Computed values

As measured, Ti (P63/mmc) has a shear modulus of 44 GPa and a Poisson's ratio of 0.32 (298 K). As measured, Ti (hcp) has a Young's modulus of 116 GPa (average). At the CHGNet 0.3.0 (machine-learned potential) level, Ti in Fm$\bar{3}$m shows a Voigt–Reuss–Hill shear modulus of 6.05 GPa, a polycrystalline Young's modulus (Hill) of 17.73 GPa, a C$_{11}$ of 87.80 GPa, a C$_{12}$ of 81.28 GPa, a C$_{44}$ of 9.15 GPa and a Voigt-Reuss-Hill Poisson ratio ν$_{VRH}$ of 0.465. At the PET-MAD-S 1.6 (machine-learned potential) level, Zn6STeSe4 in C2/m, No. 12 shows a Voigt–Reuss–Hill shear modulus of 35.72 GPa, a polycrystalline Young's modulus (Hill) of 91.34 GPa, a Voigt-Reuss-Hill Poisson ratio ν$_{VRH}$ of 0.279, a longitudinal sound speed in the polycrystalline material of 4.313 km/s, an aggregate shear-wave velocity V$_S$ of 2.389 km/s and an elastic Debye temperature θ$_D$ of 296.0 K. At the PET-OMat-S (machine-learned potential) level, V$_4$TiC$_5$ in R$\bar{3}$m shows a Voigt–Reuss–Hill shear modulus of 201.1 GPa, a polycrystalline Young's modulus (Hill) of 489.6 GPa, a C$_{11}$ of 547.7 GPa, a C$_{12}$ of 150.7 GPa, a C$_{13}$ of 166.6 GPa and a C$_{33}$ of 531.9 GPa. According to SevenNet-0+D3(BJ) (machine-learned potential), Zn$_2$CdTe$_3$ in Cmc2$_1$ has a Voigt–Reuss–Hill shear modulus of 12.05 GPa, a polycrystalline Young's modulus (Hill) of 33.19 GPa, a Voigt-Reuss-Hill Poisson ratio ν$_{VRH}$ of 0.377, a longitudinal sound speed in the polycrystalline material of 3.263 km/s, an aggregate shear-wave velocity V$_S$ of 1.449 km/s and an elastic Debye temperature θ$_D$ of 156.4 K. At the PET-MAD-S 1.6 (machine-learned potential) level, Pd$_5$Cu$_3$ in I4mm shows a Voigt–Reuss–Hill shear modulus of 55.74 GPa, a polycrystalline Young's modulus (Hill) of 149.7 GPa, a C$_{11}$ of 212.6 GPa, a C$_{12}$ of 126.7 GPa, a C$_{13}$ of 139.4 GPa and a C$_{33}$ of 189.6 GPa. According to SevenNet-l3i5 (machine-learned potential), Sc$_2$Pt$_3$Pd$_3$ in Pmmm has a Voigt–Reuss–Hill shear modulus of 64.32 GPa, a polycrystalline Young's modulus (Hill) of 171.1 GPa, a Voigt-Reuss-Hill Poisson ratio ν$_{VRH}$ of 0.330, a longitudinal sound speed in the polycrystalline material of 4.447 km/s, an aggregate shear-wave velocity V$_S$ of 2.241 km/s and an elastic Debye temperature θ$_D$ of 296.2 K. At the MACE-MPA-0 (machine-learned potential) level, Nb$_2$MoCo$_6$Al$_3$ in P4/mmm shows a Voigt–Reuss–Hill shear modulus of 97.77 GPa, a polycrystalline Young's modulus (Hill) of 254.6 GPa, a C$_{11}$ of 326.4 GPa, a C$_{12}$ of 122.7 GPa, a C$_{13}$ of 170.5 GPa and a C$_{33}$ of 363.1 GPa. At the DFT-HSE06 level, NiCu2Al4 in Cmmm (on the lattice of IrCu2Al4) (remark: doubtful: the k-mesh, or the interpolation on it, may be too coarse) shows a Voigt–Reuss–Hill shear modulus of 75.22 GPa and a polycrystalline Young's modulus (Hill) of 181.2 GPa.